Calculated properties

1. ordered Ga0.5Al0.5As (space group P1), Cm ordered phase: r2SCAN cell volume per atom 22.8 Å3/atom
2. AsIn3P2 (space group Imm2): MACE-MPA-0 (machine-learned potential) E_form -0.24 eV/atom
3. Hf2O8ScTa (space group I-4), under biaxial strain of +1% in the (001) plane: PBE (remark: doubtful) directionally averaged hole effective mass (harmonic mean) 1.797 mₑ
4. litharge (OPb), under biaxial strain of -1% in the (001) plane: r2SCAN+D3(BJ) cell volume per atom 19.7 Å3/atom; vs lab value: unstrained OPb (P4/nmm): volume 19.63 Å³/atom (78 K, diffraction)
5. ordered Hg0.5Zn0.5S (space group P3m1), ordered P3m1 structure with 25% unlike-atom pairs: PBEsol cell volume per atom 22.2 Å3/atom
6. Al3AsPSb (space group P3m1): r2SCAN elastic stiffness constant C13 35.76 GPa, elastic stiffness constant C33 147.3 GPa, elastic stiffness constant C44 36.19 GPa, Poisson's ratio from the Hill-averaged bulk and shear moduli 0.255, H_V (empirical estimate) 6.272 GPa, aggregate compressional wave velocity V_P 5.975 km/s
7. Cs2F6Si (space group Fm-3m): r2SCAN (remark: without LO-TO splitting) highest-frequency Γ mode without LO–TO splitting 719 1/cm; vs lab value: highest zone-centre phonon 723 cm⁻¹ (powder, infrared absorption in Nujol mull)
8. CoInNi (space group P3m1), under biaxial strain of +3% in the (0001) plane: PBEsol cell volume per atom 13.8 Å3/atom
9. Nb2O8TiV (space group Cm): LDA average DOS within approximately ±0.4 eV of the Fermi level 0.441 states/eV per atom, spin polarization near the Fermi level 45.82 %, largest local magnetic moment (spin contribution) 1.219 Bohr magnetons
10. As2CoLi2Mn (space group P-4m2), +1.6% uniaxial deformation along [100], cell otherwise fixed: PBE (remark: doubtful) average DOS within approximately ±0.2 eV of the Fermi level 0.574 states/eV per atom, spin polarization near the Fermi level -8.08 %, largest local magnetic moment (spin contribution) 2.411 Bohr magnetons, strain energy per atom 1.145 meV atom⁻¹, uniaxial stress (+ tensile, − compressive) 1.830 GPa
11. Fe4Co3 (space group R3): SevenNet-l3i5 (machine-learned potential) (remark: without LO-TO splitting) highest-frequency Γ mode without LO–TO splitting 264 1/cm
12. H2O3PRbTe (space group Cm): PBEsol (remark: doubtful) directionally averaged hole effective mass (harmonic mean) 1.545 mₑ
13. AgCu7O4 (space group C2/m): PBE+D3(BJ) calculated smallest valence-to-conduction band gap at the same k-point 0.443 eV
14. PbSiGe2 (space group Pmm2), -0.8% uniaxial strain along [100]: PBE average DOS within approximately ±0.2 eV of the Fermi level 0.092 states/eV per atom, strain energy per atom 0.423 meV atom⁻¹, uniaxial stress (+ tensile, − compressive) -0.595 GPa
15. CdMnO2 (space group R-3m), under biaxial strain of +2.4% in the (0001) plane: r2SCAN largest local magnetic moment (spin contribution) 4.522 Bohr magnetons
16. Ga12VY4 (space group Im-3m): PBE magnetic moment per atom 0.00 μB per atom
17. VFeP2S6 (space group C2), +2% biaxial strain in the (001) plane: LDA largest local magnetic moment (spin contribution) 2.919 Bohr magnetons
18. Ti3O5 (space group C2/m), +1% biaxial strain in the (100) plane, other dimensions held: GFN1-xTB (tight binding) calculated E_g 0.00 eV; vs lab value: unstrained Ti3O5 (C2/m): band gap 0.3 eV (single crystal, 295 K, onset of optical conductivity from polarized reflectivity)
19. TaW (space group Cmmm): PBE cell volume per atom 17.0 Å3/atom
20. Cs2NO6P (space group Pm), under biaxial strain of -2% in the (100) plane: PBEsol lattice parameter a 5.192 Å, b lattice parameter 5.883 Å, c 7.535 Å, ρ 3.068 g/cm³, mean nearest-neighbor separation 1.701 Å, smallest first-neighbour distance of cesium 2.988 Å
21. HfO2 (space group P42/nmc), +3% biaxial strain in the (001) plane: PBE0@PBE calculated smallest valence-to-conduction band gap at the same k-point 6.764 eV; vs lab value: unstrained HfO2 (phase not stated): smallest direct gap 5.9 eV
22. Si2AsP, sheet, +1% biaxial strain in its plane: PBEsol calculated smallest valence-to-conduction band gap at the same k-point 1.704 eV
23. N2ScY (space group P-3m1): PBEsol softest optical mode frequency at q = 0 (negative if unstable) 92.55 1/cm
24. AlLuN3Sc (space group Imm2): PET-OMat-S+D3(BJ) (machine-learned potential) softest optical mode frequency at q = 0 (negative if unstable) -161.2 1/cm
25. CTiO4 (space group Cmmm): PBEsol ρ 4.210 g/cm³, mean nearest-neighbor separation 1.714 Å, lattice parameter a 6.111 Å, b lattice parameter 6.179 Å, c 2.588 Å, mean distance between the carbon site and the 6 closest atoms 1.679 Å
26. In3P2Sb (space group I-4m2), cell parameters taken from In3As2Sb: PBEsol softest optical mode frequency at q = 0 (negative if unstable) 47.60 1/cm
27. DyO4Ta (space group P2/c), -1% [010] uniaxial strain: PBEsol (remark: not the ground state) magnetic moment per atom 0.83 μB per atom
28. O2Sn (space group Fd-3m), under 1.5 GPa pressure: PBE conduction-band effective mass 0.25 mₑ; vs lab value: O2Sn (P42/mnm) at ambient pressure: electron mass 0.3 m_e (density-of-states)
29. SiCO4 (space group Cmmm), at 8 GPa: MACE-MPA-0+D3(BJ) (machine-learned potential) cell volume per atom 7.6 Å3/atom
30. Mg2AsI (space group R3m): PBEsol softest optical mode frequency at q = 0 (negative if unstable) 39.68 1/cm
31. ordered In0.5Ga0.5Te (space group R3m): PBE+D3(BJ) cell volume per atom 32.5 Å3/atom
32. In3Ga3WO12 (space group R3), +2% biaxial strain in the (0001) plane: PBE strain energy per atom 3.544 meV atom⁻¹, mean in-plane stress σ_∥ (positive = tensile) 2.376 GPa